PBE run on CoPtGeSi (Pmc21), ε_[100] = -4.5%, uniaxial finished: d_max from Ge to its first coordination shell = 2.820 angstrom, average strain perpendicular to the loading direction = 1.752 %
PBE+U run on AlCo4Gd (P6/mmm) finished: atomic volume = 14 A^3/atom
PW91 run on Ni2EuAs2 (I4/mmm) finished: magnetic moment = 1.4 μ_B/atom
PBEsol run on Al2GaP3 (P3m1) finished: ρ_calc = 2.946 g cm⁻³, mean nearest-neighbour distance = 2.363 angstrom, unit cell dimension a = 3.861 angstrom, c lattice constant = 9.456 angstrom, mean bond length between the P site and its 4 nearest neighbours = 2.364 angstrom
PET-OMat-S (machine-learned potential) run on Pb2NCl (P-4m2) finished: atomic volume = 27 A^3/atom
PBE run on SnPb3Se2Te2 (C2/m) finished: formation energy = -0.5 eV/atom
PET-OMat-S (machine-learned potential) run on hexagonal diamond Si (P63/mmc), -1% uniaxial strain along [1-100] finished: frequency of the lowest Γ-point optical mode (negative values denote imaginary frequencies) = 113.4 cm-1
PET-OMat-S (machine-learned potential) run on Fe3Pt3CoMn (P-4m2) finished: atomic volume = 14 A^3/atom
r2SCAN run on NiAg5F8 (R-3m) finished: calculated k-mesh bandgap (can be wider than the actual bandgap, values under 0.1 eV given as 0) = 0.00 eV
WC run on Sc2GaN3 (P-3m1) finished: average electron effective mass = 0.40 m_0
PBE run on Sc2CO (P3m1), lattice parameters set to Ga2CO values finished: calculated VBM–CBM gap = 1.2 eV
r2SCAN run on AgLa3GeS7 (P63), -1% (0001) biaxial strain finished: perpendicular strain ε⊥ along the (0001) normal = 0.928 %
PBE run on NbWRu2O8 (P2/m) finished: formation energy = -1.7 eV/atom
PBE+D3(BJ) run on H2CdO2 (P-3m1), -2.4% biaxial strain in (0001), no Poisson relaxation finished: frequency of the lowest Γ-point optical mode (negative values denote imaginary frequencies) = 250.4 cm-1, ε∞ (isotropic average) = 3.552, directionally averaged long-wavelength refractive index = 1.885, extraordinary minus ordinary refractive index = -0.179; vs experimental value: unstrained H2CdO2 (P-3m1): refractive index = 1.802 (at 589 nm, middle principal value)
SevenNet-0 (machine-learned potential) run on ordered Hf0.6Zr0.4N (C2/m) finished: G_VRH = 97.24 GPa, Young's modulus (Voigt–Reuss–Hill average) = 260.5 GPa, Hill-averaged Poisson ratio = 0.340, longitudinal wave velocity of the polycrystalline aggregate = 6.042 km/s, transverse elastic wave velocity in the polycrystal = 2.979 km/s, ΘD (elastic) = 435.6 K
vdW-DF-cx run on Co2CuO2S2 (Imma) (remark: doubtful) finished: DOS within ~0.4 eV of EF = 0.568 states/eV per atom
optB88-vdW run on PtSn2Te6 (P-3m1) (remark: doubtful) finished: DOS within ~0.2 eV of EF = 0.516 states/eV per atom
GFN1-xTB (tight binding) run on B4N3P (P-6m2) (remark: doubtful: it relaxed to a cell whose proportions differ from the given one's by over 8%) finished: stiffness matrix element C44 = 2.96 GPa
PBEsol run on EuGe2 (P6/mmm) finished: magnetic moment = 2.3 μ_B/atom
HSE06@PBE run on ordered InSe0.5S0.5 (Pm), ε_[100] = -1%, uniaxial finished: calculated lowest direct band-gap energy E_dir = 1.243 eV
PBEsol run on MgH2O2, sheet (remark: without LO-TO splitting) finished: ω_max(Γ) = 3837 cm-1
SevenNet-0 (machine-learned potential) run on LiAuS2 (C2/c) finished: atomic volume = 20 A^3/atom
HSE06@PBE run on AlSr2SbO6 (Fm-3m), at p = 10 GPa finished: calculated VBM–CBM gap = 4.3 eV
rev-vdW-DF2 run on zinc-blende HfC, ε_[111] = +2.4%, uniaxial finished: energy difference ΔE with respect to the unstrained lattice = 4.796 meV/atom, σ_uniaxial (tensile > 0) = 4.298 GPa
PET-OMat-S (machine-learned potential) run on stishovite (SiO2) (P42/mnm) finished: G_VRH = 198.1 GPa, Young's modulus (Voigt–Reuss–Hill average) = 476.0 GPa, stiffness matrix element C11 = 377.1 GPa, stiffness matrix element C12 = 161.5 GPa, stiffness matrix element C13 = 178.7 GPa, stiffness matrix element C33 = 687.7 GPa; vs experimental value: shear modulus = 220 GPa (stishovite), Young's modulus = 536.2 GPa (stishovite), C11 = 453 GPa (stishovite (rutile structure), 298 K), C12 = 199 GPa (single crystal, Brillouin scattering), C13 = 204 GPa (stishovite, Brillouin scattering), C33 = 776 GPa (stishovite (rutile structure), 298 K)
PBE+D3(BJ) run on VPtSe2Te2 (Pm) finished: magnetic moment = 0.2 μ_B/atom
LDA run on Ca3P2 (P-3m1) finished: atomic volume = 24 A^3/atom
r2SCAN+rVV10 run on Al5InGa2Sb2As6 (Pm), -2% uniaxial strain along [010] finished: calculated lowest direct band-gap energy E_dir = 0.973 eV
MACE-MPA-0 (machine-learned potential) run on NiPtCo (Imm2), -1% (001) biaxial strain finished: energy difference ΔE with respect to the unstrained lattice = 3.155 meV/atom, mean in-plane stress σ∥ (positive = tensile) = -3.994 GPa
PET-OMat-S (machine-learned potential) run on NiCuAl3 (P3m1) finished: atomic volume = 14 A^3/atom
PBEsol run on SnCd5S2Se4 (P3m1) finished: formation energy = -0.5 eV/atom
PBEsol run on In4NPSb2 (R3m), at p = 1 GPa finished: DOS within ~0.2 eV of EF = 0.176 states/eV per atom